| crystal | space group | system | theory | result | observed |
|---|---|---|---|---|---|
| BaCO3 (barium carbonate) | Imm2 | - | MN12-SX | computed widest DOS gap near the Fermi level EF 5.544 eV; computed occupied-unoccupied gap 5.544 eV | - |
| Ca2Al2O5 | Ima2 | Ti substituting for Ca, 1 in 8 | HSE | computed widest DOS gap near the Fermi level EF 3.213 eV; computed occupied-unoccupied gap 2.100 eV; total magnetization of the cell 2 μ_B; maximum local spin moment 1.494 μ_B | - |
| Pb2SnSTe2 | P-3m1 | - | HSE | computed widest DOS gap near the Fermi level EF 0.613 eV; computed occupied-unoccupied gap 0.613 eV | - |
| Cd3HgZn2Se6 | Cm | neutral Se vacancy (next to 2 Cd, 1 Hg and 1 Zn), 36-atom cell | HSE | computed widest DOS gap near the Fermi level EF 1.855 eV; computed occupied-unoccupied gap 1.855 eV | - |
| rock-salt YN | Fm-3m | Pt substituting for Y, 1 in 16 | DD-RSH-CAM | computed widest DOS gap near the Fermi level EF 0.288 eV; computed occupied-unoccupied gap 0.000 eV; total magnetization of the cell 1 μ_B; maximum local spin moment 0.712 μ_B | undoped YN (Fm-3m): band gap = 1.5 eV |
| GaS (gallium monosulfide) | R-3m | Zn-on-S substitution (Zn(S)), 1 in every 14 substituted | MN12-SX | computed widest DOS gap near the Fermi level EF 0.787 eV; computed occupied-unoccupied gap 0.182 eV | GaS (3-layer polytype, R-3m): band gap = 2.55 eV (film, room-temperature photoluminescence) |
| wurtzite magnesium telluride | - | Pd-on-Mg substitution (Pd(Mg)), 1 in every 36 substituted | r²SCAN | computed widest DOS gap near the Fermi level EF 2.094 eV; computed occupied-unoccupied gap 0.000 eV | undoped MgTe (β, wurtzite, P63mc): band gap = 3.49 eV (direct) |
| ordered Ge0.75Si0.25 | C2 | - | DD-RSH-CAM | computed widest DOS gap near the Fermi level EF 0.938 eV; computed occupied-unoccupied gap 0.938 eV | - |
| Cs2Ni3S4 | P63/mmc | Bi substituting for Ni, 1 in 12 | MS0 | computed widest DOS gap near the Fermi level EF 0.623 eV; computed occupied-unoccupied gap 0.000 eV | - |
| HfTi2SnS8 | P2/m | - | HSE06+D3(BJ) | computed widest DOS gap near the Fermi level EF 0.559 eV; computed occupied-unoccupied gap 0.559 eV | - |
| Zn4CdMgTe6 | Pmm2 | neutral Te vacancy (V(Te)) (site 5 of 6), 24-atom supercell | HSE | computed widest DOS gap near the Fermi level EF 1.896 eV; computed occupied-unoccupied gap 1.896 eV | - |
| Al2B4PAs5 | Cm | Sb-on-As substitution (Sb(As)) (site 3 of 5), 1 in every 15 substituted | MN12-SX | computed widest DOS gap near the Fermi level EF 1.183 eV; computed occupied-unoccupied gap 1.183 eV | - |
| Cs5CuAs2 | R-3m | - | r²SCAN | computed widest DOS gap near the Fermi level EF 1.096 eV; computed occupied-unoccupied gap 1.096 eV | - |
| CdCu2SiS3Se | Cm | - | r²SCAN50+SOC | computed widest DOS gap near the Fermi level EF 4.967 eV; computed occupied-unoccupied gap 4.967 eV | - |
| ordered In0.375Ga0.625As | Fmm2 | neutral In vacancy (V(In)) (site 1 of 2), 32-atom supercell | HSE | computed widest DOS gap near the Fermi level EF 0.554 eV; computed occupied-unoccupied gap 0.000 eV | - |
| CuGdO2 | P63/mmc | In-on-Gd substitution (In(Gd)), 1 in every 8 substituted | GGA-PBEsol | computed widest DOS gap near the Fermi level EF 1.519 eV; computed occupied-unoccupied gap 1.519 eV | - |